- OsCuO$_3$ [C2/m]: r2SCAN meta-GGA calculated density 7.17 g/cm³, formation energy ΔE$_{cp}$ relative to the most competing phases 146 meV atom⁻¹, crystal binding energy relative to isolated atoms 4.91 eV per atom
- TmVO$_4$ (thulium vanadate) [I4$_1$/a]: DFT (PBE) volume 11.7 A^3/atom [measured: TmVO4 (I41/amd): volume = 12.66 Å³/atom (diffraction)]
- Ho$_2$TeS$_2$ [Immm]: r2SCAN+rVV10 (remark: 4f moments left out) magnetic moment per atom 0.00 μ_B/atom
- NiCaSb [F$\bar{4}$3m]: r2SCAN meta-GGA calculated density 5.61 g/cm³, formation energy ΔE$_{cp}$ relative to the most competing phases 162 meV atom⁻¹, crystal binding energy relative to isolated atoms 3.68 eV per atom, density of states at the Fermi level 0.97 per eV per atom